As measured, Dy (P63/mmc) has a volume of 31.53 Å³/atom (49 K, diffraction). With r²SCAN, we obtain for hcp Dy [P63/mmc] a volume of 32.4 Å³/atom.

Calculations on BiAuO2 [Cmcm] with r²SCAN yield a volume of 19.5 Å³/atom.